Crystal  Symmetry  System  Functional  Mean atomic volume [A^3/atom]  experiment
Sr<sub>4</sub>TeO<sub>3</sub>  #221  -  DFT-PBEsol  23.2  -
CaWO<sub>4</sub>  #88  -  PET-OMAD-S (machine-learned potential)  12.8  volume = 13.02 Å³/atom (298 K, diffraction)
CuS  #194  -  PET-OMat-S (machine-learned potential)  14.7  CuS (Cmcm): volume = 16.71 Å³/atom (8 K, diffraction)
CuAl3  P4/mmm  -  DFT-PBE  15.1  -
hcp Hf  -  at p = 2 GPa  CHGNet 0.3.0 (machine-learned potential)  22.0  Hf (P63/mmc) at ambient pressure: volume = 22.35 Å³/atom (diffraction)
zinc-blende InP  #216  at p = 3 GPa  PET-MAD-S 1.6+D3(BJ) (machine-learned potential)  24.3  InP (F-43m) at ambient pressure: volume = 25.27 Å³/atom (diffraction)
MgZnO<sub>2</sub>  #187  -1% biaxial strain parallel to (0001)  PBEsol+U  10.5  -
ScYAl<sub>2</sub>N<sub>4</sub>  #99  -  DFT-PBE  11.2  -
Zn<sub>2</sub>SSe  #156  -  SevenNet-0 (machine-learned potential)  21.9  -
CaMg<sub>2</sub>Sb<sub>2</sub>  #164  -  DFT-PBEsol  27.9  volume = 28.51 Å³/atom (diffraction)
BeZnS2  P3m1  -3% biaxial strain in the (0001) plane  DFT-PBEsol  15.9  -
L11 PtCu  #166  -  MACE-MPA-0 (machine-learned potential)  14.0  -